DFT results

At the r2SCAN+U level, MnSbO4 (Cm) shows a volume of 12.3 Å^3/atom.

At the r²SCAN level, La2PdPt3P4 (P-4m2) shows a volume of 18.0 Å^3/atom.

According to r²SCAN, Li4PmDy3Se8 (#166) has a volume of 23.5 Å^3/atom.

At the r2SCAN+rVV10 level, Rb2Mg3S4 (#72) shows a volume of 25.9 Å^3/atom.

According to r²SCAN, SrMgAu4Sn2 (#166) has a volume of 22.4 Å^3/atom.

According to r²SCAN, Zr3WMn8 (P1) has a volume of 15.8 Å^3/atom.

According to r²SCAN, PdAuSe4 (#12) has a volume of 20.9 Å^3/atom.

At the r2SCAN+U level, Rb2CdNiF6 (#225) shows a volume of 15.2 Å^3/atom.

At the r2SCAN+U level, CoP4O11 (P21/c) shows a volume of 13.2 Å^3/atom. Experimentally, CoP4O11 (P21/c) has a volume of 12.88 Å³/atom (diffraction).

At the r²SCAN level, Rb2NaTlF6 (#12) shows a volume of 17.0 Å^3/atom.

According to r2SCAN+rVV10, LaSbO3 (P21/m) has a volume of 15.6 Å^3/atom.

At the r²SCAN level, Ba2Ag2CuZnF14 (#15) shows a volume of 13.6 Å^3/atom.

At the r²SCAN level, DyCu4Al8 (I4/mmm) shows a volume of 14.9 Å^3/atom.

At the r²SCAN level, Co5CuGe3 (#193) shows a volume of 11.6 Å^3/atom.

According to r²SCAN, Y2CoCuAl4 (#38) has a volume of 17.9 Å^3/atom.

At the r²SCAN level, NbCoRu2 (Amm2) shows a volume of 13.9 Å^3/atom.

According to r²SCAN, La2Cu4Zn3Ga (#115) has a volume of 18.2 Å^3/atom.

According to r2SCAN+U, Rb4BiPu3O12 (#2) has a volume of 16.7 Å^3/atom.

At the r2SCAN+rVV10 level, Mg2Ga2SeS4 (P-3m1) shows a volume of 20.6 Å^3/atom.

At the r2SCAN+rVV10 level, CsRb2AuO (P4/mmm) shows a volume of 34.0 Å^3/atom.

According to r2SCAN+rVV10, La5Bi3 (#193) has a volume of 34.0 Å^3/atom.

According to r²SCAN, KCo2In9 (#191) has a volume of 23.4 Å^3/atom. In experiments on it, the volume is 23.63 Å³/atom (293 K, diffraction).

At the r²SCAN level, VPd2Pt6 (#12) shows a volume of 15.0 Å^3/atom.

At the r2SCAN+rVV10 level, C6H4O2NI (#4) shows a volume of 12.3 Å^3/atom. In the lab, it shows a volume of 12.93 Å³/atom (213 K, diffraction).

According to r2SCAN+rVV10, CsPaCl5 (#15) has a volume of 32.5 Å^3/atom.

At the r²SCAN level, BaCa2LaCo (P4/mmm) shows a volume of 37.3 Å^3/atom.

At the r²SCAN level, BaAu2Zn3 (#12) shows a volume of 21.8 Å^3/atom.

According to r²SCAN, Fe7Ni (#229) has a volume of 11.6 Å^3/atom.

At the r²SCAN level, Na5YW4O16 (#88) shows a volume of 14.2 Å^3/atom. In the lab, Na5YW4O16 (I41/a) shows a volume of 14.26 Å³/atom (300 K, diffraction).

At the r²SCAN level, PmRhH6 (#166) shows a volume of 8.7 Å^3/atom.

At the r2SCAN+rVV10 level, Cs5BaI6 (C2/m) shows a volume of 53.3 Å^3/atom.

According to r²SCAN, TiRu6Al5 (#65) has a volume of 13.5 Å^3/atom.